Simulation summary

Within SevenNet-l3i5 (machine-learned potential), tetragonal SnSiO₄ in I4̄ is found to have an atomic volume of 18.9 A^3/atom.

Within r2SCAN meta-GGA, Fe2CoAg in Pmmm is found to have a net spin moment of 1.91 μB/atom.

trigonal Cd₂MgZnS₂Se₂ in P3m1 (1 + 1 superlattice) was studied in MACE-MPA-0 (machine-learned potential), where its elastic stiffness coefficient c44 equals 14.42 GPa, its isotropic Poisson ratio (VRH) equals 0.344, its polycrystalline longitudinal sound velocity equals 4.077 km s⁻¹, its shear sound speed (polycrystalline) equals 1.989 km s⁻¹ and its Debye temperature ΘD from the average sound velocity equals 224.9 K.

A two-dimensional crystal of indium sulfide InS (two layers, turned 180°, S over a hollow) was studied in DFT-LDA, where its E_vac − E_CBM equals 5.08 eV.

Within GGA-PBEsol, trigonal In₆AsPSb₄ in P3m1 (2 + 2 superlattice) is found to have a theoretical density of 5.546 g cm⁻³, a mean nearest-neighbor separation of 2.706 Å, an a-axis lattice constant of 4.489 Å, a cell parameter along the c axis of 43.99 Å, a mean interatomic distance between arsenic and its 4 nearest neighbouring atoms of 2.687 Å and a mean interatomic distance between phosphorus and its 4 nearest neighbouring atoms of 2.646 Å.

Within GW (G0W0 from PBE), monoclinic Sn₂SeS₃ in C2 is found to have a computed band gap of 2.80 eV.

tetragonal Ta-Ag compound TaAg in P4/nmm was studied in GGA-PBEsol, where its atomic volume equals 17.3 A^3/atom.

A two-dimensional crystal of SnSSe (two layers, turned 180°, S over S) was studied in HSE03 (remark: doubtful), where its ionization energy equals 6.20 eV.

A sheet of GeSb2S4 was studied in rev-vdW-DF2, where its a-axis lattice constant equals 3.843 Å, its mean nearest-neighbor separation equals 2.656 Å and its distance between the outermost atomic planes equals 10.06 Å.

rhombohedral B₂PSb in R3m was studied in DFT-LDA, where its atomic volume equals 14.4 A^3/atom.

Within PBE+D3(BJ), a sheet of GaSe (two layers, turned 180°, Se over Ga) is found to have an ionization energy of 5.46 eV.

orthorhombic Nb-Mo-Ni compound NbMoNi₆ in Pmm2 (1 + 1 superlattice) was studied in PW91, where its average DOS within approximately ±0.4 eV of the Fermi level equals 0.772 states/eV per atom.

Within GGA-PBE, orthorhombic CdHgSSe in P222 (2 + 2 superlattice) is found to have an atomic volume of 28.4 A^3/atom.

A two-dimensional crystal of ZrSSe was studied in PBE+D3(BJ), where its E_vac − E_CBM equals 5.18 eV.

Within rigid-ion Morse (force field), orthorhombic strontium zirconium titanium oxide Sr₂ZrTiO₆ in Pmm2 (remark: doubtful) is found to have an atomic volume of 13.3 A^3/atom.

Within HSE06+D3(BJ), a two-dimensional crystal of tin sulfide SnS₂ is found to have an ionization energy of 7.35 eV.

Within DFT-LDA, monoclinic Ir-Cu-Ni compound Ir₂Cu₃Ni₃ in P2/m (1 + 1 superlattice) (remark: doubtful: it includes the strain energy of another functional's geometry) is found to have a formation energy from the elements of 0.14 eV/atom.

Measurements on Al (Fm-3m) find a volume of 16.60 Å³/atom (diffraction). Within GGA-PBEsol, α-Al is found to have an atomic volume of 16.2 A^3/atom.

Within HSE06 hybrid DFT, a sheet of InTe is found to have a computed smallest direct gap of 2.389 eV.

orthorhombic Mn-Co-Pt-Ni compound MnCoPt₃Ni₃ in Pmmm (2 + 2 superlattice) was studied in PET-OMat-S (machine-learned potential), where its formation energy from the elements equals -0.17 eV/atom.

A two-dimensional crystal of molybdenum telluride MoTe₂ was studied in DFT-LDA, where its computed band gap equals 1.25 eV.

Within GGA-PBE, orthorhombic Fe-Co-Ni compound FeCoNi in Pmm2 (1 + 1 superlattice) is found to have a theoretical density of 8.619 g cm⁻³, a mean nearest-neighbor separation of 2.466 Å, an a-axis lattice constant of 2.468 Å, a lattice constant b of 12.32 Å, a cell parameter along the c axis of 4.398 Å and a mean interatomic distance between cobalt and its 12 nearest neighbouring atoms of 2.504 Å.

Measurements on SnS (Pnma) find a volume of 24.31 Å³/atom (diffraction). Within rev-vdW-DF2, alpha-SnS is found to have an atomic volume of 24.6 A^3/atom.

Within GGA-PBE, tetragonal lanthanum palladium antimonide LaPd₂Sb₂ in P4/nmm is found to have an atomic volume of 23.3 A^3/atom.

A two-dimensional crystal of ZrSeTe (two layers, turned 180°, Se over Zr) was studied in DFT-LDA, where its average DOS within approximately ±0.2 eV of the Fermi level equals 0.275 states/eV per atom.

orthorhombic calcium antimonide CaSb₂ in Cmcm was studied in GGA-PBEsol, where its formation energy from the elements equals -0.66 eV/atom.

Within DFT-LDA, Ga2NP in P3m1 is found to have a computed band gap of 0.00 eV.

Within DFT-LDA, trigonal HfSnS₂Se₂ in P3m1 is found to have a me* of 0.46 m0.

When CuGaO2 (delafossite) is measured, the optical gap is 3.6 eV (direct absorption edge). Within HSE06 hybrid DFT, CuGaO2 in P3m1 is found to have a computed band gap of 0.00 eV.

monoclinic Pd₂CoNiGe₂Si₂ in Pm (2 + 2 superlattice) was studied in GGA-PBEsol (remark: doubtful: the average over energy may be far from the value at the Fermi level itself, and can even change the other way), where its average DOS within approximately ±0.4 eV of the Fermi level equals 0.314 states/eV per atom.

Within r2SCAN meta-GGA, monoclinic hafnium zirconium molybdenum carbide HfZr₂MoC₄ in Cm is found to have a formation energy from the elements of -0.37 eV/atom.

Within GGA-PBE, tetragonal Ga₃P₂As in P4̄m2 is found to have a formation energy from the elements of -0.39 eV/atom.